When HgOs3O9 (P6/mmm, No. 191) is calculated with DFT (r2SCAN), the E_f is -0.97 eV per atom.

When erbium orthoferrite (Pnma, No. 62) is calculated with r²SCAN+U, the E_f is -2.92 eV per atom. In the lab, ErFeO3 (Pnma) shows a formation enthalpy of -1400 kJ/mol (298.15 K, solid-state electrochemical cells and DSC).

We ran DFT (r2SCAN) on Sc4Fe2AlSi3 (P-1, No. 2) and found that its E_f is -0.61 eV per atom.

We ran DFT (PBE) on Sn2SiO6 (P4_2/mnm, No. 136) and found that its E_f is -1.87 eV per atom.

We ran hybrid DFT (HSE06) on SrPa2O6 (P-3m1, No. 164) and found that its E_f is -3.72 eV per atom.

We ran r²SCAN+rVV10 on RbMo3S3 (P6_3/m, No. 176) and found that its E_f is -0.95 eV per atom.

We ran r²SCAN+U+rVV10 on rhombohedral lanthanum ferrite (R-3c, No. 167) and found that its E_f is -2.86 eV per atom. Experimentally, LaFeO3 (Pnma) has a formation enthalpy of -1374 kJ/mol, or -2.848 eV/atom (298 K).

We ran hybrid DFT (HSE06) on lutetium tellurate (Aea2, No. 41) and found that its E_f is -2.48 eV per atom.

When ZnIr2S4 (Fd-3m, No. 227) is calculated with DFT (r2SCAN), the E_f is -0.64 eV per atom.

When Ca2Ni3Al (R-3m, No. 166) is calculated with DFT (r2SCAN), the E_f is -0.24 eV per atom.

We ran DFT (PBE) on SmSF (P4/nmm, No. 129) and found that its E_f is -3.00 eV per atom.

When Ba2CeSnO6 (C2/m, No. 12) is calculated with DFT (r2SCAN), the E_f is -2.97 eV per atom.

When RbCrH4 (P4/mmm, No. 123) is calculated with DFT (r2SCAN), the E_f is -0.14 eV per atom.

We ran DFT (r2SCAN) on LuW5B4 (Pmmm) and found that its E_f is -0.38 eV per atom.

We ran DFT (PBE) on Cr2O4F (C2/c, No. 15) and found that its E_f is -1.99 eV per atom.

We ran DFT (PBE) on BaSrEr2Se3S2 (Cmc2_1, No. 36) and found that its E_f is -2.02 eV per atom.